Computed values

* trigonal Ga2OSe2 [P-3m1]: r2SCAN+rVV10 electron effective mass for density of states calculations 0.19 mₑ, electron effective mass in the lightest direction 0.14 mₑ, maximum directional electron effective mass 0.36 mₑ, energy of the next band above the CBM at the same k-point, relative to the CBM 1.06 eV, m*_DOS,h 2.04 mₑ, mh* along the lightest direction 0.57 mₑ
* rhombohedral BInO2 [R-3c]: r2SCAN electron effective mass for density of states calculations 4.58 mₑ, electron effective mass in the lightest direction 0.29 mₑ, maximum directional electron effective mass 2.27 mₑ, energy of the next band above the CBM at the same k-point, relative to the CBM 0.18 eV, m*_DOS,h 2.21 mₑ, mh* along the lightest direction 0.62 mₑ
* rhombohedral BaInP2Zn [R-3m]: r2SCAN electron effective mass for density of states calculations 0.464 mₑ, electron effective mass in the lightest direction 0.172 mₑ, maximum directional electron effective mass 4.224 mₑ, energy of the next band above the CBM at the same k-point, relative to the CBM 0.64 eV, m*_DOS,h 0.322 mₑ, mh* along the lightest direction 0.135 mₑ
* Zn2GaSbO6 [R3]: r2SCAN electron effective mass for density of states calculations 0.25 mₑ, electron effective mass in the lightest direction 0.25 mₑ, maximum directional electron effective mass 0.26 mₑ, energy of the next band above the CBM at the same k-point, relative to the CBM 4.32 eV, m*_DOS,h 12.19 mₑ, mh* along the lightest direction 2.20 mₑ
* cubic Br6CdHgRb2 [Fm-3m]: r2SCAN+rVV10 electron effective mass for density of states calculations 0.14 mₑ, electron effective mass in the lightest direction 0.14 mₑ, maximum directional electron effective mass 0.14 mₑ, energy of the next band above the CBM at the same k-point, relative to the CBM 4.47 eV, m*_DOS,h 3.59 mₑ, mh* along the lightest direction 0.59 mₑ
* monoclinic N4SrTa2 [P2/c]: r2SCAN+rVV10 electron effective mass for density of states calculations 1.30 mₑ, electron effective mass in the lightest direction 0.53 mₑ, maximum directional electron effective mass 1.23 mₑ, energy of the next band above the CBM at the same k-point, relative to the CBM 0.15 eV, m*_DOS,h 0.97 mₑ, mh* along the lightest direction 0.23 mₑ
* orthorhombic AlPS4Zn4 [Imm2]: r2SCAN electron effective mass for density of states calculations 0.21 mₑ, electron effective mass in the lightest direction 0.22 mₑ, maximum directional electron effective mass 0.23 mₑ, energy of the next band above the CBM at the same k-point, relative to the CBM 0.83 eV, m*_DOS,h 1.45 mₑ, mh* along the lightest direction 0.23 mₑ
* In2Te3 [Pmmn]: r2SCAN+rVV10 electron effective mass for density of states calculations 0.26 mₑ, electron effective mass in the lightest direction 0.16 mₑ, maximum directional electron effective mass 0.48 mₑ, energy of the next band above the CBM at the same k-point, relative to the CBM 0.35 eV, m*_DOS,h 1.14 mₑ, mh* along the lightest direction 0.24 mₑ [observed: In2Te3 (α, F-43m): electron mass = 0.7 m_e (density-of-states), hole mass = 1.23 m_e (334 K, Hall effect)]
* Na2GeSeCl2 [P21/m]: r2SCAN+rVV10 electron effective mass for density of states calculations 0.61 mₑ, electron effective mass in the lightest direction 0.14 mₑ, energy of the next band above the CBM at the same k-point, relative to the CBM 0.26 eV, m*_DOS,h 0.51 mₑ, mh* along the lightest direction 0.15 mₑ, VB1–VB2 splitting at the VBM 0.18 eV
* orthorhombic NNbO [Pmmn]: r2SCAN+D4 electron effective mass for density of states calculations 1.96 mₑ, minimum energy separation to the next conduction band for states near the CBM 0.92 eV, electron effective mass in the lightest direction 0.17 mₑ, energy of the next band above the CBM at the same k-point, relative to the CBM 1.01 eV, m*_DOS,h 1.45 mₑ, smallest energy separation to the next band among states near the valence band maximum 0.43 eV
* monoclinic Ga4O7Sr [C2/c]: r2SCAN electron effective mass for density of states calculations 0.37 mₑ, electron effective mass in the lightest direction 0.36 mₑ, maximum directional electron effective mass 0.39 mₑ, energy of the next band above the CBM at the same k-point, relative to the CBM 2.86 eV, m*_DOS,h 6.86 mₑ, mh* along the lightest direction 0.97 mₑ
* orthorhombic Br3InPb [Cmcm]: r2SCAN electron effective mass for density of states calculations 0.64 mₑ, electron effective mass in the lightest direction 0.253 mₑ, maximum directional electron effective mass 1.798 mₑ, energy of the next band above the CBM at the same k-point, relative to the CBM 0.43 eV, m*_DOS,h 2.562 mₑ, mh* along the lightest direction 0.743 mₑ
* Li2SnO2 [P21/m]: r2SCAN electron effective mass for density of states calculations 1.08 mₑ, electron effective mass in the lightest direction 0.28 mₑ, maximum directional electron effective mass 1.33 mₑ, energy of the next band above the CBM at the same k-point, relative to the CBM 0.08 eV, m*_DOS,h 3.36 mₑ, mh* along the lightest direction 0.91 mₑ
* α-GeS: r2SCAN+rVV10 electron effective mass for density of states calculations 0.77 mₑ, electron effective mass in the lightest direction 0.15 mₑ, maximum directional electron effective mass 0.95 mₑ, energy of the next band above the CBM at the same k-point, relative to the CBM 1.24 eV, m*_DOS,h 1.23 mₑ, mh* along the lightest direction 0.63 mₑ [observed: hole mass = 2.44 m_e (orthorhombic layered, along c, 77 K, ARPES)]
* trigonal Ge2I2Te [P-3m1]: r2SCAN+D4 electron effective mass for density of states calculations 3.41 mₑ, minimum energy separation to the next conduction band for states near the CBM 0.00 eV, electron effective mass in the lightest direction 0.55 mₑ, maximum directional electron effective mass 5.92 mₑ, energy of the next band above the CBM at the same k-point, relative to the CBM 0.05 eV, m*_DOS,h 0.46 mₑ
* orthorhombic CsNb3O10Pb2 [Pmc21]: r2SCAN electron effective mass for density of states calculations 1.75 mₑ, electron effective mass in the lightest direction 0.44 mₑ, energy of the next band above the CBM at the same k-point, relative to the CBM 0.00 eV, m*_DOS,h 1.99 mₑ, mh* along the lightest direction 0.56 mₑ, VB1–VB2 splitting at the VBM 0.00 eV